DFT results

hybrid DFT (HSE06) predicts that ZnCN2 in I-42d has a calculated bandgap energy of 4.86 eV. Measurements on it find a band gap of 4.32 eV (indirect gap).